First-principles data

## tetragonal ordered In₁.₅Al₀.₅S₃ (I4₁/amd)
r2SCAN+rVV10 results
formation energy from the elements: -0.88 eV per atom

## monoclinic LaSmGaAlO₆ (Pc)
DFT (r2SCAN) results
remark: 4f moments left out
magnetization M: 0.00 μB/atom

## Rb4La4Ta7TcO28 (Cm)
r2SCANh results
formation energy from the elements: -3.10 eV per atom

## rhombohedral ordered Mg₂.₈₁₂₅Cd₀.₁₈₇₅N₂ (R3)
HSEsol results
computed energy gap: 2.43 eV

## orthorhombic ordered Ga₀.₂Al₀.₈As (Cmc2₁)
hybrid DFT (HSE06) results
computed lowest direct bandgap: 2.37 eV
computed band-gap energy (incl. SOC): 1.95 eV

## orthorhombic Mg₂CdTeSe₂ (Imm2)
r2SCAN+rVV10 results
bulk elastic modulus: 47 GPa

## orthorhombic Mn₇Ni₂Al₇ (Pmmm)
DFT (r2SCAN) results
crystal density: 5.53 g cm⁻³
energy relative to the most stable decomposition products: 55 meV atom⁻¹
cohesive energy: 3.89 eV per atom
total DOS at the Fermi energy: 0.49 per eV per atom

## tetragonal Sr₄PdCd₃ (P4/mmm)
r2SCAN+rVV10 results
magnetization M: 0.00 μB/atom

## (110)-oriented tetragonal KIn₄ surface (I4/mmm)
DFT (r2SCAN) results
workfunction: 3.48 eV

## (111)-oriented cubic Fe₁₁B₃ surface (Fm3̄m)
DFT (r2SCAN) results
surface energy: 2.38 J m-2

## orthorhombic NaLa₂Zr₂Ta₃S₁₀ (Amm2)
DFT (r2SCAN) results
magnetization M: 0.00 μB/atom

## cubic LiSr₄B₃N₆ (Im3̄m)
an estimate of Ce³⁺'s light (PBEsol ΔSCF and a learned potential's force constants) results
estimated Ce³⁺ Stokes shift: 0.26 eV
estimated bandwidth of each component of the Ce³⁺ emission doublet at 300 K: 214 meV

## trigonal Bi₂Sc₄N₃ (P3̄m1)
DFT (r2SCAN) results
bulk elastic modulus: 64 GPa

## (0001)-oriented trigonal MgPdTeO₆ surface (P312)
DFT (r2SCAN) results
E_vac − E_VBM: 8.35 eV

## (001)-oriented monoclinic Hg₂(SH)SCl surface (P2₁/m)
r2SCAN+rVV10 results
ionisation potential from a semi-local functional: 5.60 eV
χ (semilocal DFT): 4.63 eV

## orthorhombic Sc₃TaN₄ (Cmmm)
r2SCAN+rVV10 results
crystal density: 7.05 g cm⁻³
energy relative to the most stable decomposition products: 35 meV atom⁻¹
cohesive energy: 7.08 eV per atom
total DOS at the Fermi energy: 0.21 per eV per atom

## triclinic NaSr₁₅Ir₈Ta₈O₄₈ (P1), neutral O-site vacancy (V(O)), O-rich conditions
DFT (r2SCAN) results
defect formation enthalpy ΔHf: 4.42 eV

## monoclinic AgBe₂Au₃O₈ (P2₁/m)
r2SCAN+rVV10 results
crystal density: 8.35 g cm⁻³
energy relative to the most stable decomposition products: 45 meV atom⁻¹
cohesive energy: 4.20 eV per atom

## trigonal CaBi₂O₆ (P3̄1m)
DFT (r2SCAN) results
splitting between the lowest and next conduction bands at the conduction band minimum: 2.33 eV
smallest energy separation to the next band among states near the valence band maximum: 0.10 eV
hole effective mass in the lightest direction: 2.32 m_e
highest hole effective mass in any crystal direction: 11.95 m_e
abs(Ev↑ − Ev↓): 0.00 eV
VB1–VB2 splitting at the VBM: 0.49 eV

## (010)-oriented orthorhombic Co₇Ge₂ surface (Cmcm), slab: large
DFT (r2SCAN) results
energy of fluorine adsorption with the regularized-restored SCAN (r²SCAN) functional: -0.74 eV

## monoclinic Ni₉O₁₀ (C2/m)
r2SCAN+U results
maximum local magnetic moment: 1.67 μB
net magnetization: 0.00 T
absolute value of the spin polarization at EF: 100 %
energy of the lowest non-ferromagnetic order relative to the ferromagnetic state: -61 meV per magnetic atom

## BiInSn6Te8 (Fm-3m), interstitial H
DFT (r2SCAN) results
binding energy of an extra hydrogen atom to the host lattice: -1.15 eV
volume occupied by a single inserted H atom: 29.0 Å^3
M_tot(host cell + one H atom) − M_tot(host cell): 0.00 μB

## LaMgSn (Pnma), (210) surface
DFT (r2SCAN) results
surface energy: 0.81 J m-2

## rhombohedral InSe
r2SCAN+rVV10 results
crystal density: 5.45 g cm⁻³
energy relative to the most stable decomposition products: -42 meV atom⁻¹
cohesive energy: 3.32 eV per atom
measured: density = 5.59 g/cm³ (rhombohedral)